Calculated properties

Compound & Symmetry & Functional & Remark & Highest zone-center phonon frequency [cm⁻¹] & experiment \\
\hline
LaRh3 & R-3m, #166 & DFT-r2SCAN & without LO-TO splitting & 258 & - \\
Ba3SbP & P21/c, #14 & r²SCAN+rVV10 & without LO-TO splitting & 232 & - \\
cubic UNi2Sn & - & DFT-r2SCAN & has imaginary modes; without LO-TO splitting & 156 & - \\
CuInGeS4 & I-4, #82 & DFT-r2SCAN & without LO-TO splitting & 382 & - \\
Dy3FeGaS7 & P63, #173 & DFT-r2SCAN & without LO-TO splitting & 391 & - \\
ilmenite NiTiO3 & R-3 & PBEsol+U & without LO-TO splitting & 701 & highest zone-centre phonon = 705 cm⁻¹ (powder, Raman spectroscopy) \\
BaRuOF4 & Pbcm, #57 & DFT-r2SCAN & without LO-TO splitting & 742 & - \\
MgHg2Te3 & Cc, #9 & r²SCAN+rVV10 & without LO-TO splitting & 259 & - \\